{"formula": "orthorhombic Ga2InAsSb2", "sg": "Imm2", "case": "+4.5% uniaxial strain along [001]", "xc": "vdW-DF-C09", "average volume per atom [Å³ per atom]": 29.7}
{"formula": "tetragonal SrGaAlTe4", "sg": "P4/nbm", "xc": "DFT (PBEsol)", "average volume per atom [Å³ per atom]": 31.8}
{"formula": "rhombohedral Zr2W3Al", "sg": "R-3m", "xc": "BEEF-vdW", "average volume per atom [Å³ per atom]": 18.4}
{"formula": "cubic Ba2ScHfO6", "sg": "Fm-3m", "xc": "SevenNet-l3i5 (machine-learned potential)", "average volume per atom [Å³ per atom]": 14.9}
{"formula": "orthorhombic NbRu3", "sg": "Pmm2", "xc": "DFT (r2SCAN)", "average volume per atom [Å³ per atom]": 14.5}
{"formula": "rhombohedral NiGaSb", "sg": "R-3m", "xc": "DFT (LDA)", "average volume per atom [Å³ per atom]": 17.3}
{"formula": "orthorhombic BaCdO2", "sg": "Pnma", "xc": "r2SCAN+D4", "average volume per atom [Å³ per atom]": 16.8, "experiment": "volume 16.86 Å³/atom (diffraction)"}
{"formula": "1T-palladium diselenide", "sg": "P-3m1", "xc": "optPBE-vdW", "average volume per atom [Å³ per atom]": 20.9, "experiment": "PdSe2 (Pbca): volume 21.20 Å³/atom (diffraction)"}
{"formula": "Cu2FeSiSe4", "sg": "Fmm2", "xc": "SevenNet-0 (machine-learned potential)", "average volume per atom [Å³ per atom]": 21.5}
{"formula": "tetragonal VMo", "sg": "P4/nmm", "xc": "optPBE-vdW", "average volume per atom [Å³ per atom]": 14.6}
{"formula": "tetragonal V7Cr", "sg": "P-4m2", "xc": "SevenNet-0 (machine-learned potential)", "average volume per atom [Å³ per atom]": 13.3}
{"formula": "orthorhombic LuScO2BrCl", "sg": "Pmm2", "xc": "SevenNet-l3i5+D3(BJ) (machine-learned potential)", "average volume per atom [Å³ per atom]": 20.4}